First-principles data

At the DFT (PBEsol) level, a L10 AuCu(110) slab (12.0 Å film) shows an avg. NN distance rNN of 2.663 Å, a z_max − z_min of the slab's atomic positions of 10.07 Å and a minimum atomic pair distance r_min of 2.638 Å.

At the DFT (PBEsol) level, Al1 Ga1 P2 in Pmn2₁, No. 31 shows a mean atomic volume of 20.3 A^3/atom.

At the optB88-vdW level, the Sn_Mo defect (next to 2 Mo, 2 S, 3 Se and 1 Te) in a sheet of Mo2 S1 Se2 Te1 (1 in 12) (remark: doubtful) shows a work function φ of 5.14 eV.

At the DFT (PBEsol) level, SnPbGe2Se2S2 in P1 shows a ΔH_mix relative to SnGe₃Se₂S₂ (Pm) and SnPb₃Se₂S₂ (Pm) of 4.975 meV/atom.

At the DFT (PBE) level, a Ca1 Ge1 Sr1(001) slab in Pnma, No. 62 (4.6 Å film) shows an avg. NN distance rNN of 2.996 Å, a z_max − z_min of the slab's atomic positions of 2.735 Å and a minimum atomic pair distance r_min of 2.946 Å.

At the rev-vdW-DF2 level, a sheet of WMoTe4 in Pmmn (1 layer) shows an ionization potential (IP) of 5.00 eV.

According to DFT (PBE), a Hf1 N2 W1(11-20) slab in P-6m2, No. 187 (3.7 Å film) has a surface energy per unit area of 1.31 J/m².

According to PBE+D3(BJ), a sheet of Ga1 In1 S1 Se1 in R3m, No. 160 (2 layers) has an average electron effective mass of 0.18 m_e.

At the PET-OMat-S (machine-learned potential) level, an AlB2-type tantalum diboride(11-20) slab (9.3 Å film) shows a surface energy per unit area of 2.48 J/m².

At the WC level, Na4MoWO8 in F-43m shows a ΔH_mix relative to Na₂MoO₄ (Fd-3m) and Na₂WO₄ (Fd-3m) of -0.070 meV/atom.

According to DFT-LDA, a sheet of orthorhombic palladium disulfide (2 layers) has a theoretical Eg^dir of 1.180 eV.

At the PBE+D3(BJ) level, Pt2S2SeTe in Pm shows a length of lattice vector a of 4.941 Å, a length of lattice vector b of 3.723 Å and a c-axis length of 6.479 Å.

According to DFT (PBEsol), Rh2Co3CuNi2 in Fmm2 has a net magnetization of 1.04 μB per atom.

According to PBE+D3(BJ), a sheet of Hf1 Se8 V1 Zr2 in C2/m, No. 12 (2 layers) (remark: doubtful) has a DOS within ~0.2 eV of EF of 0.418 states/eV per atom and a largest single-site spin moment (m_max) of 1.213 μ_B.

At the DFT (PBEsol) level, a sheet of S1 Se1 Sn1 (remark: doubtful) shows an ionization potential (IP) of 6.30 eV.

At the DFT (PBEsol) level, S1 Se3 Zn4 in R3m, No. 160 shows a theoretical energy band gap of 1.29 eV.

According to DFT (PBEsol), Cu1 Pd3 in I4/mmm, No. 139 has a DOS within ~0.2 eV of EF of 1.270 states/eV per atom and a mean Fermi velocity ⟨vF⟩ of 2.506 10⁵ m/s.

According to DFT (PBEsol), a (11-20) slab of lutetium disilicide (LuSi₂) in P6/mmm, No. 191 (8.2 Å film) has a work function φ of 4.04 eV.

In the lab, ZnO (P63mc) shows a band gap of 3.37 eV (powder, 10 K, photoluminescence). At the HSE06 hybrid DFT level, B1 zinc oxide shows a theoretical energy band gap of 2.43 eV.

According to PBE0@PBE, the (010) surface of Cd5HgS6 in Cm (18.9 Å film) has a theoretical energy band gap of 2.64 eV.

According to DFT (PBEsol), Ge1 Hf2 N4 in Pm, No. 6 (remark: doubtful) has a formation energy of -0.98 eV/atom.

At the DFT (PBE) level, a Si2 Ta1 Ti1(100) slab in Cmmm, No. 65 (10.7 Å film) shows a DOS within ~0.2 eV of EF of 0.657 states/eV per atom.

At the r2SCAN meta-GGA level, the (11-20) surface of NbCrAlC in P-6m2 (6.0 Å film) (remark: doubtful: it includes the strain energy of another functional's geometry) shows a surface energy per unit area of 2.35 J/m².

According to r²SCAN+rVV10, the Fe_Te⁰ defect in tetragonal iron(II) telluride (32-atom cell, Te-rich) has a ΔEf of 2.41 eV.

According to DFT (PBE), a neutral H interstitial in MgCdZnO3 in Cm (36-atom cell, from the pure elements) (remark: doubtful: it includes the strain energy of another functional's geometry) has a ΔEf of 0.90 eV.

At the PW91 level, the Sb_Fe⁰ defect in niobium iron antimonide half-Heusler (24-atom cell, from the pure elements) (remark: doubtful: it includes the strain energy of another functional's geometry) shows a ΔEf of 8.59 eV.

According to DFT (PBEsol), the (11-20) surface of CoFe in R-3m (6.2 Å film) has an avg. NN distance rNN of 2.397 Å, a z_max − z_min of the slab's atomic positions of 4.952 Å and a minimum atomic pair distance r_min of 2.333 Å.

At the rSCAN level, the Zr_Hf⁰ defect in Al1 C4 Hf1 Zr2 in Pmmm, No. 47 (32-atom cell, from the pure elements) (remark: doubtful: it includes the strain energy of another functional's geometry) shows a ΔEf of 0.25 eV.

According to DFT (PBEsol), boron thiophosphate (BPS₄) in I-4, No. 82 has a Debye temperature ΘD from the average sound velocity of 415.5 K.

According to PET-MAD-S 1.6 (machine-learned potential), Al substituting for Si (site 2 of 2) in WSiC2 in P3m1 (1 in 8) has a substitutional energy of 0.50 eV.

According to SevenNet-0 (machine-learned potential), a (001) slab of hafnium titanate (HfTiO₄) in P2/c, No. 13 (10.2 Å film) has a surface energy per unit area of 1.06 J/m².

According to DFT (PBEsol), HfTaW2O8 in P-1 (remark: doubtful: the cell and its end members may not have kept one structure) has a ΔH_mix relative to HfW₃O₈ (C2/m) and HfTa₃O₈ (C2/m) of 2.869 meV/atom.